Calculated properties

[isotropic Eliashberg theory in PBEsol] Sr2Ag5Al5 in Pmmm: T_c (isotropic Migdal–Eliashberg) = 0.3 K
[isotropic Eliashberg theory in r2SCAN] ZrGa3 in I4/mmm, No. 139, spin-orbit: if heavy: T_c (isotropic Migdal–Eliashberg) = 0.0 K
[isotropic Eliashberg theory in r2SCAN] Ag5AuCd4 in P-1, No. 2: T_c (isotropic Migdal–Eliashberg) = 0.0 K
[isotropic Eliashberg theory in r2SCAN] TiMo7 in P4/mmm, No. 123: T_c (isotropic Migdal–Eliashberg) = 0.0 K
[Eliashberg theory (on r2SCAN's linear response, with PBEsol's spin-orbit correction)] LaPdSn3 in I4mm, spin-orbit: if heavy: T_c (isotropic Migdal–Eliashberg) = 0.0 K, anisotropic Eliashberg T_c (r2SCAN, with any spin-orbit correction) = 0.0 K, electron-phonon coupling constant = 0.34, α²F-weighted log-average phonon energy from r2SCAN, including any correction for SOC = 8.1 meV, linear specific heat coefficient γ_el (r2SCAN, incl. any SOC correction) = 3.88 mJ/(mol K²), r2SCAN λ⟨ω²⟩ with spin-orbit correction where applied = 37 meV²
[isotropic Eliashberg theory in PBEsol] FeB-type TiSi: T_c (isotropic Migdal–Eliashberg) = 0.0 K
[isotropic Eliashberg theory in r2SCAN] Cu2Al in Cmcm, No. 63: T_c (isotropic Migdal–Eliashberg) = 0.0 K
[isotropic Eliashberg theory in r2SCAN] NiPdGe in P4/nmm, No. 129: T_c (isotropic Migdal–Eliashberg) = 0.0 K
[isotropic Eliashberg theory in r2SCAN] Ti4ON in Fdd2, spin-orbit: if heavy: T_c (isotropic Migdal–Eliashberg) = 0.7 K
[isotropic Eliashberg theory in r2SCAN] CaIn in Pm-3m, No. 221, spin-orbit: if heavy: T_c (isotropic Migdal–Eliashberg) = 0.7 K
[isotropic Eliashberg theory in r2SCAN] InTi3N2 in P63/mmc, No. 194: T_c (isotropic Migdal–Eliashberg) = 7.5 K
[isotropic Eliashberg theory in r2SCAN] YCu2Ge2 in I4/mmm, No. 139: T_c (isotropic Migdal–Eliashberg) = 0.0 K
[isotropic Eliashberg theory in r2SCAN] AlB2-type VB2 in P6/mmm: T_c (isotropic Migdal–Eliashberg) = 0.0 K
[isotropic Eliashberg theory in r2SCAN] Mo6ZnSi in Pm-3, No. 200: T_c (isotropic Migdal–Eliashberg) = 0.5 K
[isotropic Eliashberg theory in r2SCAN] NiAl3 in Pnma, No. 62: T_c (isotropic Migdal–Eliashberg) = 0.0 K
[isotropic Eliashberg theory in r2SCAN] B2 RuAl: T_c (isotropic Migdal–Eliashberg) = 0.2 K
[isotropic Eliashberg theory in r2SCAN] beta1-Cu3Al in Fm-3m: T_c (isotropic Migdal–Eliashberg) = 0.0 K
[isotropic Eliashberg theory in r2SCAN] AgAu7 in Fm-3m, No. 225: T_c (isotropic Migdal–Eliashberg) = 0.0 K
[isotropic Eliashberg theory in r2SCAN] Li2Cu7Zn3 in Fmmm: T_c (isotropic Migdal–Eliashberg) = 0.0 K
[isotropic Eliashberg theory in r2SCAN] ScPdGe in P-62m, No. 189: T_c (isotropic Migdal–Eliashberg) = 2.6 K [experiment: superconducting temperature 0.9 K (by resistivity and heat capacity, on a polycrystal)]
[isotropic Eliashberg theory in r2SCAN] Ca2PdCu2 in Immm: T_c (isotropic Migdal–Eliashberg) = 0.0 K
[isotropic Eliashberg theory in r2SCAN] rock salt TiN: T_c (isotropic Migdal–Eliashberg) = 11.6 K [experiment: superconducting temperature 5.6 K (rock-salt (B1))]
[Eliashberg theory (on r2SCAN's linear response, with PBEsol's spin-orbit correction)] Sc5SbTe4 in R-3m, No. 166, spin-orbit: if heavy: T_c (isotropic Migdal–Eliashberg) = 0.0 K, anisotropic Eliashberg T_c (r2SCAN, with any spin-orbit correction) = 0.0 K, electron-phonon coupling constant = 0.29, α²F-weighted log-average phonon energy from r2SCAN, including any correction for SOC = 15.6 meV, linear specific heat coefficient γ_el (r2SCAN, incl. any SOC correction) = 18.15 mJ/(mol K²), r2SCAN λ⟨ω²⟩ with spin-orbit correction where applied = 100 meV²
[isotropic Eliashberg theory in r2SCAN] LuPdAl in P-62m, No. 189: T_c (isotropic Migdal–Eliashberg) = 0.4 K